r²SCAN gives MgS (magnesium sulphide) in P42/mnm, #136 (+1% biaxial strain parallel to (110)) a lattice parameter a of 6.810 Å, a c-axis lattice parameter of 4.100 Å, a density ρ of 1.969 g/cm^3, an average distance from each atom to its closest neighbor of 2.439 Å, a minimum distance from S to its nearest neighbors of 2.433 Å and a maximum distance from S to its first-shell neighbors of 2.474 Å. In the lab, unstrained MgS (cubic, Fm-3m) shows a density of 2.68 g/cm³ (theoretical density).
r²SCAN gives chalcopyrite ZGP (-1% biaxial strain parallel to (001)) a lattice parameter a of 5.392 Å, a c-axis lattice parameter of 10.82 Å, a density ρ of 4.220 g/cm^3, an average distance from each atom to its closest neighbor of 2.333 Å, a minimum distance from Zn to its nearest neighbors of 2.348 Å and a maximum distance from Zn to its first-shell neighbors of 2.348 Å. When ZnGeP2 (I-42d) is measured, a = 5.465, c = 10.709 Å (single crystal, as-grown, stoichiometric melt, X-ray diffraction). When unstrained ZnGeP2 (chalcopyrite, I-42d) is measured, the density is 4.17 g/cm³.
HSE06 gives the sodium lithium tantalum sulfide NaLiTa2S4 in P-3m1, #164 (-0.5% biaxial strain parallel to (0001)) a lattice parameter a of 3.336 Å, a c-axis lattice parameter of 13.60 Å, a density ρ of 6.590 g/cm^3, an average distance from each atom to its closest neighbor of 2.527 Å, a minimum distance from Na to its nearest neighbors of 2.788 Å and a maximum distance from Na to its first-shell neighbors of 2.788 Å.
r²SCAN gives Ta2O5 (tantalum(V) oxide) in Pmmn, #59 (+3% biaxial strain parallel to (001)) a lattice parameter a of 3.951 Å, a b-axis length of 13.39 Å, a c-axis lattice parameter of 3.845 Å, a density ρ of 7.211 g/cm^3, an average distance from each atom to its closest neighbor of 1.962 Å and a minimum distance from O to its nearest neighbors of 1.924 Å. Experiment gives unstrained Ta2O5 (phase not stated) a density of 8.02 g/cm³.
r²SCAN gives C54 TiSi2 in Fddd a lattice parameter a of 4.776 Å, a b-axis length of 8.225 Å, a c-axis lattice parameter of 8.528 Å, a density ρ of 4.125 g/cm^3, an average distance from each atom to its closest neighbor of 2.529 Å and a minimum distance from Ti to its nearest neighbors of 2.548 Å. Experiment gives TiSi2 (Fddd) a = 4.8, b = 8.27, c = 8.55 Å (quoted from Rosenkranz and Frommeyer, on the paper's own axes) and a density of 4.12 g/cm³ (C54, calculated from lattice constants, X-ray).
r²SCAN gives the strontium lanthanum oxide SrLaO4 in Cm, #8 a lattice parameter a of 6.994 Å, a b-axis length of 4.094 Å, a c-axis lattice parameter of 6.813 Å, a density ρ of 4.982 g/cm^3, an average distance from each atom to its closest neighbor of 2.019 Å and an angle β between the conventional lattice vectors a and c of 96.84 °.
GGA-PBEsol gives BaZrO3 (BZO) in I4/mcm, #140 a lattice parameter a of 5.897 Å, a c-axis lattice parameter of 8.380 Å, a density ρ of 6.302 g/cm^3, an average distance from each atom to its closest neighbor of 2.239 Å, a minimum distance from Zr to its nearest neighbors of 2.095 Å and a maximum distance from Zr to its first-shell neighbors of 2.095 Å. Measurements on BaZrO3 (cubic perovskite, Pm-3m) find a density of 6.23 g/cm³ (theoretical density).
r²SCAN predicts that CsRbK2Cd4As4 in C2/m, #12 (-1.2% [001] uniaxial strain) has a lattice parameter a of 22.65 Å, a b-axis length of 4.574 Å, a c-axis lattice parameter of 7.787 Å, a density ρ of 4.578 g/cm^3, an average distance from each atom to its closest neighbor of 2.970 Å and a minimum distance from Rb to its nearest neighbors of 3.817 Å.
r²SCAN predicts that the Mg-Ni-Cu-Zn compound MgNiCuZn in F-43m, #216 has a lattice parameter a of 5.920 Å, a density ρ of 6.785 g/cm^3, an average distance from each atom to its closest neighbor of 2.563 Å, a minimum distance from Zn to its nearest neighbors of 2.563 Å and a maximum distance from Zn to its first-shell neighbors of 2.563 Å.
r²SCAN gives the Sr-Ag-Ga compound SrAg3Ga2 in P6/mmm, #191 a lattice parameter a of 5.785 Å, a c-axis lattice parameter of 4.309 Å, a density ρ of 7.322 g/cm^3, an average distance from each atom to its closest neighbor of 2.828 Å and a mean separation ⟨d⟩ between gallium and its 6 closest neighbors of 2.726 Å.
HSE06 predicts that KNaTa2O6 in Fm-3m has a lattice parameter a of 7.930 Å, a density ρ of 6.926 g/cm^3, an average distance from each atom to its closest neighbor of 2.147 Å, a minimum distance from Ta to its nearest neighbors of 1.982 Å and a maximum distance from Ta to its first-shell neighbors of 1.982 Å.
GGA-PBEsol gives MnFeCoNi in I-4m2 (remark: doubtful) a lattice parameter a of 3.457 Å, a c-axis lattice parameter of 7.080 Å, a density ρ of 8.966 g/cm^3, an average distance from each atom to its closest neighbor of 2.444 Å, a mean separation ⟨d⟩ between manganese and its 12 closest neighbors of 2.464 Å and a mean separation ⟨d⟩ between iron and its 12 closest neighbors of 2.464 Å.
r²SCAN predicts that the titanium tin oxide TiSnO4 in Cmmm, #65 has a lattice parameter a of 6.618 Å, a b-axis length of 6.643 Å, a c-axis lattice parameter of 3.071 Å, a density ρ of 5.670 g/cm^3, an average distance from each atom to its closest neighbor of 1.981 Å and a mean separation ⟨d⟩ between titanium and its 6 closest neighbors of 1.972 Å.
GGA-PBEsol gives the Mn-Fe-Co-Al compound Mn2FeCoAl8 in I4/mmm, #139 a lattice parameter a of 4.247 Å, a c-axis lattice parameter of 16.98 Å, a density ρ of 4.777 g/cm^3 and an average distance from each atom to its closest neighbor of 2.489 Å.
r2SCAN+D3(BJ) gives ZnBiI in Cmcm (-1.6% uniaxial strain along [001]) a lattice parameter a of 4.777 Å, a b-axis length of 21.19 Å, a c-axis lattice parameter of 4.225 Å, a density ρ of 6.232 g/cm^3, an average distance from each atom to its closest neighbor of 2.677 Å and a minimum distance from Zn to its nearest neighbors of 2.668 Å.
HSE06 gives CsBH4 (cesium tetrahydroborate) in F-43m, #216 a lattice parameter a of 7.363 Å, a density ρ of 2.458 g/cm^3 and an average distance from each atom to its closest neighbor of 1.546 Å. In the lab, CsBH4 (fcc, Fm-3m) shows a density of 2.404 g/cm³ (298 K).
r²SCAN predicts that the lithium copper titanium telluride LiCu3TiTe4 in P-43m, #215 has a lattice parameter a of 6.087 Å, a density ρ of 5.565 g/cm^3, an average distance from each atom to its closest neighbor of 2.614 Å, a minimum distance from Cu to its nearest neighbors of 2.623 Å and a maximum distance from Cu to its first-shell neighbors of 2.623 Å. Experimentally, LiCu3TiTe4 (P-43m) has a = 5.983 Å (single crystal, 293 K, single-crystal X-ray diffraction).
GGA-PBEsol gives TiGeO4 in I-4m2, #119 (-1.2% biaxial strain parallel to (001)) a lattice parameter a of 3.657 Å, a c-axis lattice parameter of 9.826 Å, a density ρ of 4.662 g/cm^3, an average distance from each atom to its closest neighbor of 1.894 Å, a minimum distance from Ti to its nearest neighbors of 1.908 Å and a maximum distance from Ti to its first-shell neighbors of 2.020 Å.
r²SCAN predicts that the rubidium yttrium thallium selenide RbY2TlSe4 in P-6m2, #187 has a lattice parameter a of 4.190 Å, a c-axis lattice parameter of 15.73 Å, a density ρ of 5.439 g/cm^3 and an average distance from each atom to its closest neighbor of 3.009 Å.
r²SCAN gives BaZrAsPO8 in Cm, #8 (-1.6% biaxial strain parallel to (001)) a lattice parameter a of 8.443 Å, a b-axis length of 5.377 Å, a c-axis lattice parameter of 8.045 Å, a density ρ of 4.215 g/cm^3, an average distance from each atom to its closest neighbor of 1.736 Å and a minimum distance from Zr to its nearest neighbors of 2.029 Å.
r²SCAN predicts that the Nb-Pd-Ga compound Nb6PdGa in Pm-3, #200 has a lattice parameter a of 5.167 Å, a density ρ of 8.831 g/cm^3 and an average distance from each atom to its closest neighbor of 2.634 Å.
r²SCAN gives the Ta-Nb-Mo compound TaNb2Mo5 in I4/mmm, #139 (-0.5% biaxial strain parallel to (001)) a lattice parameter a of 4.505 Å, a c-axis lattice parameter of 12.86 Å, a density ρ of 10.78 g/cm^3, an average distance from each atom to its closest neighbor of 2.760 Å, a minimum distance from Ta to its nearest neighbors of 2.757 Å and a maximum distance from Ta to its first-shell neighbors of 2.757 Å.
r²SCAN predicts that the In-Cu compound InCu in P63/mmc, #194 has a lattice parameter a of 4.193 Å, a c-axis lattice parameter of 4.889 Å, a density ρ of 7.957 g/cm^3, an average distance from each atom to its closest neighbor of 2.578 Å, a minimum distance from Cu to its nearest neighbors of 2.445 Å and a maximum distance from Cu to its first-shell neighbors of 2.712 Å.
r²SCAN gives hexagonal-diamond germanium in P63/mmc, #194 (+1.2% biaxial strain parallel to (11-20)) a lattice parameter a of 4.027 Å, a c-axis lattice parameter of 6.680 Å, a density ρ of 5.183 g/cm^3, an average distance from each atom to its closest neighbor of 2.462 Å, a minimum distance from Ge to its nearest neighbors of 2.462 Å and a maximum distance from Ge to its first-shell neighbors of 2.493 Å. In the lab, Ge (P63/mmc) shows a = 3.986, c = 6.577 Å (nanostructure, synchrotron X-ray diffraction). In the lab, unstrained Ge (Fd-3m) shows a density of 5.323 g/cm³ (at STP).
r2SCAN+rVV10 predicts that the cadmium tin oxide CdSn3O4 in Amm2, #38 has a lattice parameter a of 3.866 Å, a b-axis length of 7.466 Å, a c-axis lattice parameter of 9.290 Å, a density ρ of 6.597 g/cm^3 and an average distance from each atom to its closest neighbor of 2.163 Å.
r2SCAN+D3(BJ) predicts that HgB2C8N8 in P-3m1, #164 has a lattice parameter a of 7.819 Å, a c-axis lattice parameter of 5.894 Å, a density ρ of 2.290 g/cm^3 and an average distance from each atom to its closest neighbor of 1.259 Å. When HgB2C8N8 (P-3m1) is measured, a = 7.817, c = 6.017 Å.
r²SCAN gives SrZnO2 (strontium zincate) in P3121, #152 a lattice parameter a of 5.681 Å, a c-axis lattice parameter of 6.516 Å, a density ρ of 5.060 g/cm^3 and an average distance from each atom to its closest neighbor of 2.051 Å.
HSE06 gives Pb3CdSe2Te2 in R-3m, #166 a lattice parameter a of 4.398 Å, a c-axis lattice parameter of 43.12 Å, a density ρ of 7.914 g/cm^3 and an average distance from each atom to its closest neighbor of 3.079 Å.
r²SCAN predicts that the yttrium zinc antimonide Y2ZnSb in Amm2, #38 has a lattice parameter a of 4.168 Å, a b-axis length of 4.354 Å, a c-axis lattice parameter of 11.19 Å, a density ρ of 5.966 g/cm^3 and an average distance from each atom to its closest neighbor of 2.909 Å.
r²SCAN gives the Ca-Ni-Pt-Ga compound Ca2NiPtGa in Imm2, #44 (external pressure of 1.5 GPa) a lattice parameter a of 4.112 Å, a b-axis length of 8.834 Å, a c-axis lattice parameter of 5.434 Å, a density ρ of 6.792 g/cm^3, an average distance from each atom to its closest neighbor of 2.668 Å and a minimum distance from Ca to its nearest neighbors of 2.981 Å.
r2SCAN+D3(BJ) gives the tin platinum sulfide SnPtS4 in P-3m1, #164 (external pressure of 1 GPa) a lattice parameter a of 3.591 Å, a c-axis lattice parameter of 10.84 Å, a density ρ of 6.060 g/cm^3, an average distance from each atom to its closest neighbor of 2.471 Å, a minimum distance from Sn to its nearest neighbors of 2.548 Å and a maximum distance from Sn to its first-shell neighbors of 2.548 Å.
GGA-PBEsol gives AlB2-type scandium diboride a lattice parameter a of 3.128 Å, a c-axis lattice parameter of 3.489 Å, a density ρ of 3.739 g/cm^3, an average distance from each atom to its closest neighbor of 2.041 Å, a minimum distance from Sc to its nearest neighbors of 2.511 Å and a maximum distance from Sc to its first-shell neighbors of 2.511 Å. In experiments on it, a = 3.146, c = 3.518 Å (hexagonal) and the density is 3.67 g/cm³ (hexagonal, theoretical density).